YLu3Zr2P6 [Amm2], +0.75% biaxial strain in the (010) plane
functional: r2SCAN
volume: 21 Å³/atom

MoSi2-type PdZr₂ [I4/mmm]
functional: OFR2
volume: 20 Å³/atom
measured: volume 19.87 Å³/atom (diffraction)

Ca2MnSeO6 [I4/m]
functional: PET-OMat-S (machine-learned potential)
remark: not the ground state
highest zone-centre vibration of the computed cell: 570.7 cm⁻¹

tetragonal lead diselenide [I4/mcm]
functional: r2SCAN
lattice constant a: 6.477 Å
lattice constant c: 7.804 Å
density: 7.408 g/cm³
mean distance to the nearest neighbour: 2.653 Å
shortest distance from Se to its first shell of neighbours: 2.377 Å
longest distance from Se to its first shell of neighbours: 2.377 Å
measured: a = 6.427, c = 7.703 Å (powder X-ray diffraction)

monoclinic Hg₄S₂SeTe [Cm], at the lattice parameters of Cd₄S₂SeTe
functional: PBEsol
mean distance to the nearest neighbour: 2.574 Å
mean distance from the Hg site to its 4 nearest neighbours: 2.629 Å

orthorhombic InMgSc₂ [Pmmm]
functional: PBEsol
density of states within about 0.2 eV of the Fermi level: 0.960 states/eV per atom
shear modulus (Hill average): 36.90 GPa
Young's modulus (Hill average): 92.35 GPa
Drude plasma energy (mean over directions): 3.519 eV
resistivity times mean free path, ρλ (mean over directions): 14.69 10⁻¹⁶ Ω m²
Poisson's ratio (Hill average): 0.251

cubic Ba₄O₁₂PbZr₃ [Im3̄m], uniaxial [111] strain of -1.6%
functional: PBEsol
remark: without LO-TO splitting
highest zone-center phonon frequency: 767 cm-1

orthorhombic HfO₄W [Imm2]
functional: r2SCAN
formation energy: -2.5 eV/atom

PdPtH6 [R-3], +1.6% biaxial strain in the (10-10) plane
functional: HSE06
lowest optical phonon at the zone centre (negative if imaginary): 149.1 cm⁻¹

monoclinic CrNb₆ [C2/m], uniaxial [100] strain of -1%
functional: SevenNet-l3i5 (machine-learned potential)
lowest optical phonon at the zone centre (negative if imaginary): 83.00 cm⁻¹

Ni2Ga2Sn [P-3m1]
functional: PET-OMat-S (machine-learned potential)
shear modulus (Hill average): 42.21 GPa
Young's modulus (Hill average): 111.8 GPa
elastic constant C11: 155.6 GPa
elastic constant C12: 83.04 GPa
elastic constant C13: 64.37 GPa
elastic constant C33: 226.5 GPa

orthorhombic As₂SSe₂ [Immm]
functional: PBEsol+D3(BJ)
density of states within about 0.4 eV of the Fermi level: 0.347 states/eV per atom